ZrO2 (space group Pca21)
functional: SevenNet-0+D3(BJ) (machine-learned potential)
formation energy: -3.4 eV/atom
experiment: ZrO2 (phase not stated): formation enthalpy -258.2 kcal/mol (298 K)

tantalum pentoxide (space group Pmm2, orthorhombic), -0.8% uniaxial strain along [010]
functional: PET-OMat-S+D3(BJ) (machine-learned potential)
energy relative to the unstrained cell: 0.570 meV/atom
uniaxial stress, positive in tension: -1.831 GPa

InNbErC (space group P6$_{3}$mc, hexagonal)
functional: SevenNet-0 (machine-learned potential)
shear modulus (Hill average): 35.77 GPa
Young's modulus (Hill average): 97.32 GPa
elastic constant C11: 155.3 GPa
elastic constant C12: 83.81 GPa
elastic constant C13: 94.54 GPa
elastic constant C33: 200.4 GPa

GaBi$_{3}$Se$_{3}$Te$_{3}$, two-dimensional crystal, on the lattice of Bi3SbSe3Te3
functional: HSE06
calculated smallest direct gap: 1.399 eV

cubic perovskite lead hafnate
functional: PBE
remark: doubtful
volume: 14 Å³/atom
experiment: PbHfO3 (Pbam): volume 14.12 Å³/atom (diffraction)

Cd$_{2}$AgAu (space group Fm$\bar{3}$m, cubic)
functional: LDA
density of states within about 0.2 eV of the Fermi level: 0.239 states/eV per atom
mean Fermi velocity: 14.83 10⁵ m/s

Ni$_{2}$CoFe (space group R$\bar{3}$m, rhombohedral), -0.5% biaxial strain in the (0001) plane
functional: r2SCAN
density of states within about 0.2 eV of the Fermi level: 0.883 states/eV per atom
mean Fermi velocity: 3.594 10⁵ m/s
spin polarisation near the Fermi level: -70.61 %
largest spin moment on one atom: 2.768 μB

Au$_{3}$Pd$_{2}$Ir (space group C2/m, monoclinic)
functional: PET-OMAD-S (machine-learned potential)
remark: without LO-TO splitting
highest zone-center phonon frequency: 194 cm-1

RuMoN (space group I$\bar{4}$m2, tetragonal)
functional: MACE-MPA-0 (machine-learned potential)
volume: 12 Å³/atom

orthorhombic hafnium niobium oxide HfNbO₄ (space group Cmmm)
functional: PBEsol
remark: doubtful: it includes the strain energy of another functional's geometry
formation energy: -3.2 eV/atom

NiRu$_{5}$Ge$_{3}$Si$_{3}$ (space group Imm2, orthorhombic), +2.4% uniaxial strain along [010], other dimensions held
functional: PBEsol+SOC
calculated band gap: 0.0 eV

β-gallium(II) sulfide, -0.8% biaxial strain in the (0001) plane
functional: PBE+D3(BJ)
volume: 21 Å³/atom
experiment: unstrained GaS (P63/mmc): volume 21.57 Å³/atom (diffraction)

w-boron nitride, -3% biaxial strain in the (0001) plane
functional: PBEsol
energy relative to the unstrained cell: 38.76 meV/atom
mean in-plane stress, positive in tension: -37.32 GPa

ordered Si$_{1.5}$Ge$_{0.5}$C (space group C222$_{1}$, orthorhombic)
functional: PBEsol
calculated smallest direct gap: 0.162 eV

Ga$_{6}$P$_{5}$As (space group P3m1, trigonal), +2% biaxial strain in the (0001) plane, other dimensions held
functional: HSE06@PBE
calculated band gap: 1.4 eV

CoPdSi (space group Amm2, orthorhombic)
functional: PBEsol
density of states within about 0.2 eV of the Fermi level: 0.750 states/eV per atom
spin polarisation near the Fermi level: -32.19 %
largest spin moment on one atom: 0.713 μB